| formula | space group | case | experimental value | theory | calculated bandgap [eV] |
|---|---|---|---|---|---|
| monoclinic Sc3Ag2Ga4 | C2/m, monoclinic | - | - | HSE06 | 0.00 |
| tetragonal ScHfN2(110) slab | P4/mmm, tetragonal | film thickness 9.0 Å | - | LDA | 0.00 |
| TiNbO4 | Pmma | (100) surface, 5.8 Å film | - | N12 | 0.00 |
| monoclinic Mo2S3Te | P2/m, monoclinic | - | - | HSE06+D3 | 1.09 |
| PbO2 | Pnnm | (100) surface, 12.5 Å film | bulk PbO2 (β, P42/mnm): optical gap = 1.7 eV | HSEsol+SOC | 0.87 |
| orthorhombic Pt3Ni7 | Pmm2, orthorhombic | - | - | PBEsol+DMFT | 0.00 |
| orthorhombic K2PtTe2 | Immm, orthorhombic | - | - | MS2 | 1.01 |
| triclinic ZnBi2F12 | P-1, triclinic | 2D form, 2L | - | BEEF-vdW | 2.51 |
| monoclinic Ag2GeS3 | Cm, monoclinic | - | Ag2GeS3 (Cmc21): band gap = 1.98 eV (optical absorption edge) | BEEF-vdW | 0.00 |
| Nb3Mo3PbGe | R3 | - | - | HSE12 | 0.00 |
| Mg2Sc3Ni2 | - | film, in (110) orientation,, thickness: approx. 11 Å, indexing: ordered cell, substitution: In for outermost Mg | - | LDA | 0.00 |
| tetragonal LaZn3Si(100) slab | I4mm, tetragonal | film thickness 8.3 Å | - | HSE06 | 0.00 |
| Ti4SnN2O | P-6m2 | (11-20) surface, 4.6 Å film | - | HSE06 | 0.00 |
| YWB4 | Pbam | (010) surface, 5.8 Å film | - | N12-SX | 0.00 |
| tetragonal CaMgZn2Al | I-4m2, tetragonal | - | - | MVS | 0.00 |
| BaSbAs | P3m1 | (11-20) surface, 9.6 Å film | - | r2SCAN | 0.00 |
| trigonal HgGaTeI | P3m1, trigonal | 2D form, 1-layer-thick film | - | optB88-vdW | 1.68 |
| SrRhBi | P21/m | (010) surface, 6.8 Å film | - | PBEsol | 0.00 |
| PtNiAl2 | - | film, in (110) orientation,, roughly 8 Å in thickness, outermost Al sites occupied by Ti | - | PBEsol | 0.00 |
| orthorhombic VCr2Pt8(001) slab | Immm, orthorhombic | film thickness 17.3 Å | - | r2SCAN+rVV10 | 0.00 |
| hcp Ba | P63/mmc | (10-10) surface, 11.3 Å film | bulk Ba (bcc, Im-3m): band gap = 0 eV (a metal, no gap) | optB88-vdW | 0.00 |
| tetragonal Ti8Nb(110) slab | I4/mmm, tetragonal | film thickness 6.1 Å | - | HSE06 | 0.00 |
| orthorhombic ZnCd7SeTe7 | Pmm2, orthorhombic | - | - | M08-SO | 2.50 |
| tetragonal Ba2SrCa(110) slab | P4mm, tetragonal | film thickness 10.1 Å | - | PBEsol | 0.00 |
| monoclinic In4N2PSb | Cm, monoclinic | - | - | r2SCAN | 0.00 |
| orthorhombic Ga2BN2P(100) slab | Imm2, orthorhombic | film thickness 9.6 Å | - | HSE06 | 2.56 |
| RbScS2 | R-3m | (11-20) surface, 9.5 Å film | - | HISS | 3.23 |
| AcOH | F-43m | (110) surface, 8.3 Å film | - | HSE06 | 4.02 |
| hexagonal CaLa2Ag6 | P6/mmm, hexagonal | - | - | r2SCAN | 0.00 |
| monoclinic Ba2ZnNSb | P21/m, monoclinic | - | - | r2SCAN | 0.66 |
| Mg3Y3Zn2Al | P-62m | (10-10) surface, 13.1 Å film | - | HSE06 | 0.00 |
| monoclinic TiSn3S8 | P2/m, monoclinic | 2D form, 1-layer-thick film | - | rev-vdW-DF2 | 0.43 |